Calculated properties

[PBE0] spinel Sn3N4 (Fd-3m): computed minimum direct band gap = 2.349 eV; vs expt.: band gap = 1.6 eV (γ, spinel, direct, approximate)
[HSEsol] dolomite-type SrB2SnO6: computed minimum direct band gap = 5.763 eV
[HSE06@PBE] Hf2GeO6 (Immm): computed minimum direct band gap = 2.389 eV
[rSCAN] TiGeO4 (F-43m): computed minimum direct band gap = 4.931 eV
[HSE03] MoSeTe (P-6m2), +2.4% biaxial strain parallel to (0001): computed minimum direct band gap = 0.540 eV
[HSE06@PBE] Zn6SeTe5 (P3m1), +2% [1-100] uniaxial strain: computed minimum direct band gap = 1.460 eV
[HSE06@PBE] GaAl2BAs4 (Cm): computed minimum direct band gap = 0.867 eV
[LDA (VWN)] WSeTe (P-6m2), (0001) biaxial strain, ε∥ = +1%, ε⊥ = 0: computed minimum direct band gap = 0.533 eV
[GW (G₀W₀@LDA)] 1T-PtS2 (P-3m1), -1.2% biaxial strain in the (0001) plane: computed minimum direct band gap = 1.204 eV
[HSE06] Cd5S2SeTe2 (R3m), uniaxial [0001] strain of -2.25%, laterally clamped: computed minimum direct band gap = 0.945 eV
[AM05] In2Ga3AlAs6 (P3m1): computed minimum direct band gap = 0.151 eV
[HSE06@PBE] YGa2AlN4 (Pm): computed minimum direct band gap = 2.840 eV
[PBEsol0] CuPt-ordered InGaAs2 (R3m): computed minimum direct band gap = 1.045 eV; vs expt.: Ga0.5In0.5As (alloy, F-43m): band gap = 0.81 eV
[HSE06@PBE] W4STe7 (Cm): computed minimum direct band gap = 1.181 eV
[PBE] antiferrodistortive strontium titanium trioxide, -1% biaxial strain parallel to (001): computed minimum direct band gap = 2.005 eV; vs expt.: unstrained SrTiO3 (perovskite, I4/mcm): band gap = 3.26 eV (single crystal, 3 K, optical absorption)
[LDA] h-BN (P63/mmc): computed minimum direct band gap = 3.420 eV; vs expt.: BN (hexagonal (layered), P63/mmc): smallest direct gap = 6.42 eV (film, 300 K, photocurrent excitation spectroscopy)
[PBE+D3(BJ)] cubic trilithium bismuthide: computed minimum direct band gap = 1.254 eV
[PBE] Ba2SrTi3O9 (P4/mmm), +0.5% uniaxial strain along [001]: computed minimum direct band gap = 1.987 eV
[LDA] ilmenite-type zinc metasilicate (R-3): computed minimum direct band gap = 4.336 eV
[revPBE] YTlSSe (R3m): computed minimum direct band gap = 2.337 eV
[HSE06@PBE] GeSi2O6 (C2), -2.4% biaxial strain parallel to (001): computed minimum direct band gap = 6.905 eV
[PBE] titanium(IV) oxide (TiO2) (P21/c), cell parameters taken from ZrO2: computed minimum direct band gap = 2.571 eV; vs expt.: unstrained TiO2 (anatase, I41/amd): smallest direct gap = 3.5 eV
[B3LYP] InAl5N6 (P3m1), cell parameters taken from InGa5N6: computed minimum direct band gap = 2.869 eV
[HSE06@PBE] GeSiO4 (C2), -1.5% [001] uniaxial strain: computed minimum direct band gap = 6.071 eV